Computed values

Calculations on B2 PdCu (-0.5% biaxial strain in the (111) plane) with LDA yield a lowest zone-centre optic mode frequency (negative when imaginary) of 227.8 1/cm.
With PBEsol, we obtain for Ca2Bi2O7 in C2/m (on the lattice of Ca2V2O7) (remark: without LO-TO splitting) a highest Γ-point phonon frequency of 743 1/cm.
Calculations on ScBiSe3 in P21/m with r²SCAN yield a hole effective mass (harmonic mean over directions) of 0.510 m0.
With GFN1-xTB (tight binding), we obtain for tetragonal PtS (remark: doubtful: it relaxed to a cell whose proportions differ from the given one's by over 8%) a lowest zone-centre optic mode frequency (negative when imaginary) of 75.98 1/cm.
With r²SCAN, we obtain for BaMg3Te4 in Pm-3m an average volume per atom of 32 A^3/atom.
With HSE06, we obtain for NaAl2S3I in Cm (-2.25% biaxial strain in the (001) plane, other dimensions held) a computed band gap of 3.4 eV.
Calculations on orthorhombic SiS2 (-3% uniaxial strain along [100]) with PBEsol+D3(BJ) (remark: doubtful: it relaxed to a cell whose proportions differ from the given one's by over 8%; without LO-TO splitting) yield a highest Γ-point phonon frequency of 618 1/cm. As measured, unstrained SiS2 (bulk chain structure of edge-sharing tetrahedra, Ibam) has a highest zone-centre phonon of 630 cm⁻¹ (Raman).
With PBE0+SOC, we obtain for CsPbO6I in P312 (on the lattice of CsGeO6I) a lowest zone-centre optic mode frequency (negative when imaginary) of 40.72 1/cm.
With LDA, we obtain for epsilon-InSe in P-6m2 a computed band gap of 0.2 eV. As measured, InSe (P-6m2) has a band gap of 1.31 eV (4 K, near-band-edge photoluminescence peak).
With PET-OMat-S (machine-learned potential), we obtain for WV2C2Si in P63/mmc a K_0 of 219 GPa.
Calculations on ZrTiTe4 in P2/m (+1.8% shear strain between [010] and [100]) with vdW-DF3-opt1 (remark: doubtful) yield a near-Fermi-level density of states (DOS, window half-width ≈ 0.2 eV) of 0.357 states/eV per atom.
Calculations on GaGeTe in C2/m (+1.5% uniaxial strain along [100]) with rVV10 (remark: doubtful: it relaxed to a cell whose proportions differ from the given one's by over 8%; without LO-TO splitting) yield a highest Γ-point phonon frequency of 261 1/cm. When unstrained GaGeTe (alpha, trigonal layered, R-3m) is measured, the highest zone-centre phonon is 296 cm⁻¹ (300 K, Raman scattering).
Calculations on Ca3Sn2PbS6 in C2/m with GW (G0W0 from r2SCAN) (remark: doubtful: the gap is so narrow that the bands may be crossed or inverted) yield a computed minimum direct band gap of 0.138 eV.
Calculations on SnMoS2Se2 in P3m1 with rVV10 yield an average volume per atom of 23 A^3/atom.
With OFR2, we obtain for YCu3Al2 in Cmmm a formation energy of -0.4 eV per atom.
With MS2, we obtain for Sr2ZnSi in Amm2 an average volume per atom of 30 A^3/atom.
Calculations on CdPbF6 in R-3 (-1.5% biaxial strain in the (0001) plane) with HSE06 (remark: doubtful: it relaxed to a cell whose proportions differ from the given one's by over 8%) yield a lowest zone-centre optic mode frequency (negative when imaginary) of 76.68 1/cm.
Calculations on MgZn8 in I4/mmm with r²SCAN yield an average volume per atom of 15 A^3/atom.
Calculations on In2S in Cmcm with BEEF-vdW yield a formation energy of -0.4 eV per atom.
Calculations on InPbI2Br in Cm with r²SCAN yield an average volume per atom of 42 A^3/atom.
With rVV10, we obtain for SnPtS2Te2 in P2/m (remark: doubtful: it relaxed to a cell whose proportions differ from the given one's by over 8%) an average volume per atom of 26 A^3/atom.
Calculations on RbNaAuBi in Ama2 with DD-r2SCANH yield a computed band gap of 1.3 eV.
With PBEsol, we obtain for La2Y2PSbBi2 in P2/m (+2.4% biaxial strain in the (100) plane, other dimensions held) a near-Fermi-level density of states (DOS, window half-width ≈ 0.2 eV) of 0.176 states/eV per atom, a strain energy of 14.35 meV atom⁻¹ and an average in-plane stress (tensile positive) of 3.036 GPa.
Calculations on YBiSbInO6 in R3 (at 2 GPa) with HLE16 yield a computed band gap of 3.7 eV.